rigid-ion Morse (force field) run on trigonal Cu2 Mg1 O4 Si1 (space group No. 164), P = 2 GPa finished: volume per atom = 10.8 Å³ per atom
r2SCAN run on Ga5PAs4 (space group R3m), +1.5% biaxial strain in the (0001) plane finished: volume per atom = 22.8 Å³ per atom
PBEsol run on rock-salt lead(II) telluride (space group No. 225), (001) in-plane biaxial strain of -0.5% (remark: doubtful) finished: direction-averaged optical dielectric constant = 30.89, direction-averaged n(0) = 5.558; vs lab value: unstrained PbTe (Fm-3m): refractive index = 5.8; unstrained PbTe (NaCl type, Fm-3m): electronic permittivity = 32.8 (300 K)
PBE+U run on π-gadolinium orthoborate (space group No. 15) finished: volume per atom = 11.6 Å³ per atom; vs lab value: volume = 11.34 Å³/atom (293 K, diffraction)
WC run on tetragonal Cd2 S1 Te1 (space group No. 123) finished: average DOS within approximately ±0.2 eV of the Fermi level = 0.244 states/eV per atom, average Fermi velocity = 4.974 10⁵ m/s
r2SCAN run on orthorhombic Nb1 Ru3 Ta1 Ti1 (space group No. 25), P = 8 GPa finished: volume per atom = 14.9 Å³ per atom
rigid-ion Morse (force field) run on orthorhombic CaTiO3 (space group Pnma), +1% uniaxial strain along [001] finished: volume per atom = 11.3 Å³ per atom; vs lab value: unstrained CaTiO3 (Pnma): volume = 11.17 Å³/atom (diffraction)
PBEsol run on monoclinic Ga1 In1 N6 Sc4 (space group No. 8) finished: calculated band gap Eg = 0.92 eV